First-principles data

At the r2SCAN meta-GGA level, copper iron disulfide in P-4m2, #115 shows a shear modulus of 27 GPa and a Young's modulus of 73 GPa. In the lab, CuFeS2 (tetragonal chalcopyrite, I-42d) shows a shear modulus of 26.94 GPa (ceramic, 300 K, derived from ultrasonic sound velocities) and a Young's modulus of 69.9 GPa (ceramic, 300 K, derived from ultrasonic sound velocities).
At the r2SCAN+rVV10 level, La3BeSb5 in P63/mcm (no spin) shows a theoretical band gap of 0.00 eV.
According to r2SCAN meta-GGA, a (110)-oriented Heusler GaNi2Ti surface (treated as non-magnetic) has a surface energy of 1.86 J/m2.
According to r2SCAN meta-GGA, AlAs3Ca3 in Pnma, #62 has an electronic permittivity by r2SCAN of 8.48.
According to r2SCAN meta-GGA, a (131)-oriented BaGeLa3N2 surface in Cmcm, #63 has a surface energy of 0.55 J/m2.
According to r2SCAN meta-GGA, Rb4W4O13 in P4/mmm has a bulk modulus of 130 GPa.
According to r2SCAN meta-GGA, Li6SrPb2O6 in R-3 has a volume of 12.4 Å³/atom.
According to r2SCAN meta-GGA, LaN4Y3 in Pmn2_1, #31 has a volume of 18.3 Å³/atom.